{"formula": "HfZrO4", "sg": "Pmmn", "case": "at 4.5 GPa", "xc": "DFT-PBEsol", "me* [m0]": 0.86}
{"formula": "lithium tantalum niobium oxide (Li2TaNbO6)", "sg": "#146", "case": "+2.4% biaxial strain in the (0001) plane, other dimensions held", "xc": "HSE06@PBE", "calculated band-gap energy [eV]": 5.45}
{"formula": "lead tin sulfide (Pb4SnS5)", "sg": "#71", "case": "+4.5% shear strain between [100] and [001]", "xc": "PET-OMAD-S (machine-learned potential)", "E_strain [meV atom⁻¹]": 10.18, "shearing stress [GPa]": 2.877}
{"formula": "In3PAs2", "sg": "#156", "xc": "hybrid DFT (HSE06)", "calculated band-gap energy [eV]": 0.48, "experiment": "In3PAs2 (alloy, F-43m): band gap = 0.7 eV (0 K, transmission edge and photoluminescence)"}
{"formula": "W-Ru compound WRu11", "sg": "#155", "xc": "PET-MAD-S 1.6 (machine-learned potential)", "remark": "without LO-TO splitting", "highest-frequency Γ mode without LO–TO splitting [cm⁻¹]": 238}
{"formula": "hafnium zirconium nitride (HfZr5N6)", "sg": "#187", "case": "+2% biaxial strain in the (10-10) plane", "xc": "DFT (r2SCAN)", "c [Å]": 16.77, "volumetric mass density [g/cc]": 8.063, "average nearest-neighbor distance ⟨dNN⟩ [Å]": 2.280, "smallest first-neighbour distance of zirconium [Å]": 2.286, "maximum first-shell Zr–neighbour separation r_max [Å]": 2.343, "strain component in the direction normal to (10-10) [%]": -1.029}
{"formula": "Na2TaNbO6", "sg": "Fm-3m", "xc": "SevenNet-l3i5 (machine-learned potential)", "lowest optical phonon frequency at Γ (imaginary shown as negative) [cm⁻¹]": -125.7}
{"formula": "alpha-gallium(III) nitride", "case": "+2.4% biaxial strain in the (11-20) plane, other dimensions held", "xc": "GFN1-xTB (tight binding)", "E_strain [meV atom⁻¹]": 10.39, "mean in-plane stress σ∥ (positive = tensile) [GPa]": 5.026}
{"formula": "Ge2ZrSnO6", "sg": "#160", "case": "+1% biaxial strain in the (10-10) plane", "xc": "DFT (LDA)", "cell volume per atom [Å^3/atom]": 13.8}
{"formula": "Ga3NPAs", "sg": "#156", "case": "+1.2% biaxial strain in the (11-20) plane", "xc": "PET-OMAD-S (machine-learned potential)", "E_strain [meV atom⁻¹]": 2.661, "mean in-plane stress σ∥ (positive = tensile) [GPa]": 1.937}
{"formula": "strontium hafnium niobium oxide (Sr2HfNbO6)", "sg": "#123", "xc": "vdW-DF-cx", "remark": "doubtful: it includes the strain energy of another functional's geometry", "heat of formation [eV per atom]": -3.45}
{"formula": "Ti2VCN2", "sg": "#12", "case": "-1.5% biaxial strain in the (100) plane, other dimensions held", "xc": "CHGNet 0.3.0 (machine-learned potential)", "E_strain [meV atom⁻¹]": 7.392, "mean in-plane stress σ∥ (positive = tensile) [GPa]": -8.564}